Compound	Space group	Theory	Result	lab value
actinium oxybromide	P4/nmm	HSE06	theoretical least direct gap 5.36 eV	-
U3N4S	R-3m	r2SCAN	net moment 0.5 μB/atom	-
Na2CN2	C2/m	PBE	volume 13 Å³/atom	-
potassium tetrachloropalladate(II)	C2/m	r2SCAN+rVV10	energy of formation -1.6 eV/atom	K2PdCl4 (P4/mmm): formation enthalpy = -1095 kJ/mol (298.15 K)
NaBF4	P3121	PBE	volume 13 Å³/atom	NaBF4 (Cmcm): volume = 12.11 Å³/atom (diffraction)
AgZn2InTe4	I-42m	r2SCAN	net moment 0.0 μB/atom	-
V3O2N	P4/mmm	PBE	net moment 0.0 μB/atom	-
lead fluoride	Pnma	r2SCAN	density 6.64 g/cm³; cohesive energy 4.00 eV/atom	PbF2 (phase not stated): density = 8.37 g/cm³ (293 K), cohesive energy = 3.51 eV per atom (heats of formation)